First-principles data

According to r2SCAN, 5H-AlCaSi has a cell volume per atom of 22.2 Å^3/atom. At the HSEsol level, MoSc$_3$N$_4$ in I-43m shows a cell volume per atom of 10.6 Å^3/atom. According to HSE06, CaZnOS in P63mc has a cell volume per atom of 17.5 Å^3/atom. At the r2SCAN level, Ga$_2$Ba$_3$O$_6$ in I4/mmm shows a cell volume per atom of 15.4 Å^3/atom. According to r2SCAN+U, CuMn2(PO4)2 in P-1 has a cell volume per atom of 11.8 Å^3/atom. According to r2SCANh, IrFeO$_4$ in I4$_1$md has a cell volume per atom of 10.4 Å^3/atom. At the rev-vdW-DF2 level, InSbTe$_3$ in R3m shows a cell volume per atom of 35.1 Å^3/atom. According to r2SCAN, YCu4Si3 in P4/mmm has a cell volume per atom of 14.9 Å^3/atom. At the r2SCAN level, Ga$_3$CuTi$_4$Ge$_2$ in P2/m shows a cell volume per atom of 15.1 Å^3/atom. According to HSE06, Bi$_2$Mg$_2$Ca in P-3m1 has a cell volume per atom of 30.1 Å^3/atom. When it is measured, the volume is 29.57 Å³/atom (173 K, diffraction). At the r2SCANh level, WNb$_2$Ba$_4$O$_{12}$ in R3m shows a cell volume per atom of 14.2 Å^3/atom. At the r2SCAN+rVV10 level, Sn$_2$Ir$_2$Ca$_3$ in Pbcm shows a cell volume per atom of 23.8 Å^3/atom.